Volume: theory against experiment

double perovskite Ba2NdNbO6: calculated: r²SCAN 15.88 Å³/atom; PBE 16.03 Å³/atom; PBEsol 15.31 Å³/atom | lab: 15.69 Å³/atom (diffraction)
YTi2Ga4 (I4/mmm): calculated: r²SCAN 17.67 Å³/atom; LDA 16.67 Å³/atom; PBEsol 17.15 Å³/atom | lab: 17.65 Å³/atom (diffraction)
Cs2LiAsO4 (Cmc21): calculated: HSE06 19.15 Å³/atom; PBE 19.76 Å³/atom; r²SCAN 18.79 Å³/atom | lab: 18.69 Å³/atom (diffraction)
SeOF2 (Pca21): calculated: LDA 12.53 Å³/atom; r2SCAN+rVV10 15.36 Å³/atom; rVV10 15.73 Å³/atom | lab: 16.44 Å³/atom (diffraction)
CeAsSe (Pnma): calculated: r²SCAN 24.99 Å³/atom | lab: 24.82 Å³/atom (295 K, diffraction)
LaCu4 (I-4m2): calculated: r²SCAN 16.57 Å³/atom; PBEsol 16.11 Å³/atom | lab: 16.92 Å³/atom (diffraction)
CsVCl3 (P63/mmc): calculated: r²SCAN 27.69 Å³/atom; PBEsol 25.66 Å³/atom; MACE-MPA-0 (machine-learned potential) 28.05 Å³/atom | lab: 26.79 Å³/atom (diffraction)
NaCl-type TbP: calculated: PBE 23.11 Å³/atom; r²SCAN 23.1 Å³/atom | lab: 23.00 Å³/atom (diffraction)